{"formula": "AcPaO4", "sg": "Fd-3m", "xc": "r2SCAN", "D_calc [g/cm^3]": 9.71, "decomposition energy ΔE_d (compound minus competing phases) [meV atom⁻¹]": 33, "atomisation energy per atom [eV per atom]": 7.43}
{"formula": "silver tetrathiotungstate (Ag2WS4)", "sg": "I-42m, No. 121", "xc": "r²SCANh", "calculated electronic band gap [eV]": 2.05}
{"formula": "Co3O5B", "sg": "Pbam, No. 55", "xc": "r²SCAN+rVV10", "maximum atomic magnetic moment μ_max [Bohr magnetons]": 2.50, "saturation magnetisation μ_0M_s [T]": 0.43, "min(E_non-FM) − E_FM [meV per magnetic atom]": -28, "measured": "ordered moment 3.8 μB (for Co, the largest of four cobalt sites, at a low temperature, by neutron diffraction)"}
{"formula": "PtI3Cl", "sg": "I-4, No. 82", "xc": "r²SCAN+rVV10", "enthalpy of formation [eV per atom]": -0.17}
{"formula": "ScNaSe2", "sg": "Pmmn, No. 59", "xc": "r2SCAN", "D_calc [g/cm^3]": 4.08, "atomisation energy per atom [eV per atom]": 4.34}
{"formula": "NiTaTe", "sg": "P21/m, No. 11", "xc": "r²SCAN+rVV10", "enthalpy of formation [eV per atom]": -0.27}
{"formula": "LiNiVO4", "sg": "Imma", "case": "double counting: following, kelvin: 600", "xc": "PBEsol+DMFT at 600 K, paramagnetic", "paramagnetic DMFT band gap [eV]": 2.7, "largest long-lived local moment along one axis in paramagnetic DMFT [Bohr magnetons]": 1.8, "largest unscreened (instantaneous) local moment along one axis within DMFT [Bohr magnetons]": 1.88}
{"formula": "CsAgCl2", "sg": "Cmcm", "xc": "HSE06", "calculated minimum vertical gap between the valence and conduction bands [eV]": 4.18}
{"formula": "RhLuF8", "sg": "Cccm, No. 66", "xc": "r2SCAN", "V/N [Å^3/atom]": 14.8}
{"formula": "V2LaCaO6", "sg": "R32, No. 155", "xc": "r2SCAN", "V/N [Å^3/atom]": 11.3}
{"formula": "Li2SrGeTe4", "sg": "I-42m", "xc": "r²SCAN+rVV10", "magnetic moment [μ_B/atom]": 0.00}
{"formula": "MgBe4TeSe4", "sg": "P21", "xc": "HSEsol", "calculated electronic band gap [eV]": 3.64}
{"formula": "LiCuMn2O6", "sg": "R3", "xc": "r2SCAN", "magnetic moment [μ_B/atom]": 0.40}
{"formula": "ThBiTe2", "sg": "P-3m1, No. 164", "xc": "r²SCAN+rVV10", "enthalpy of formation [eV per atom]": -0.98}
{"formula": "Sn4Ni8CaSr", "sg": "I422, No. 97", "xc": "r2SCAN", "D_calc [g/cm^3]": 7.66, "decomposition energy ΔE_d (compound minus competing phases) [meV atom⁻¹]": 10, "atomisation energy per atom [eV per atom]": 4.17, "electronic density of states at the Fermi level N(E_F) [per eV per atom]": 0.63}
{"formula": "La2NiRhO6", "sg": "P21/c", "xc": "r²SCAN+U", "D_calc [g/cm^3]": 7.24, "decomposition energy ΔE_d (compound minus competing phases) [meV atom⁻¹]": -26}
{"formula": "monoclinic ZrO2", "sg": "P21/c", "xc": "PBE", "D_calc [g/cm^3]": 5.67, "decomposition energy ΔE_d (compound minus competing phases) [meV atom⁻¹]": -325, "atomisation energy per atom [eV per atom]": 7.57, "measured": "density 5.82 g/cm³ (baddeleyite, measured specific gravity, natural mineral), cohesive energy 7.59 eV per atom (atomization enthalpy at 298 K, from measured heats, thermochemical cycle)"}
{"formula": "Se8S2Cl4", "sg": "P1, No. 1", "xc": "r²SCAN+rVV10", "V/N [Å^3/atom]": 27.9}
{"formula": "SnMnO4", "sg": "P21212, No. 18", "xc": "r²SCAN+U", "V/N [Å^3/atom]": 10.5}
{"formula": "TlNaCs2F6", "sg": "Fm-3m, No. 225", "xc": "HSE06", "calculated electronic band gap [eV]": 5.72}
{"formula": "RhLiF4", "sg": "C2/m, No. 12", "xc": "r²SCAN+rVV10", "calculated minimum vertical gap between the valence and conduction bands [eV]": 1.36}
{"formula": "Rb3(OH)3·2H2O", "sg": "Pm, No. 6", "xc": "a switching path (energies and Berry phases in r²SCAN+rVV10)", "theoretical polarization switching field [MV/cm]": 67.8}
{"formula": "Mo2FeCs6O10", "sg": "P1, No. 1", "xc": "r²SCAN+U", "V/N [Å^3/atom]": 26.5}
{"formula": "UOs2", "sg": "Fd-3m", "xc": "PBE", "D_calc [g/cm^3]": 19.24, "decomposition energy ΔE_d (compound minus competing phases) [meV atom⁻¹]": 62, "atomisation energy per atom [eV per atom]": 7.77, "electronic density of states at the Fermi level N(E_F) [per eV per atom]": 1.81, "measured": "density 19.42 g/cm³ (MgCu2 type (C15), 297 K, X-ray powder diffraction)"}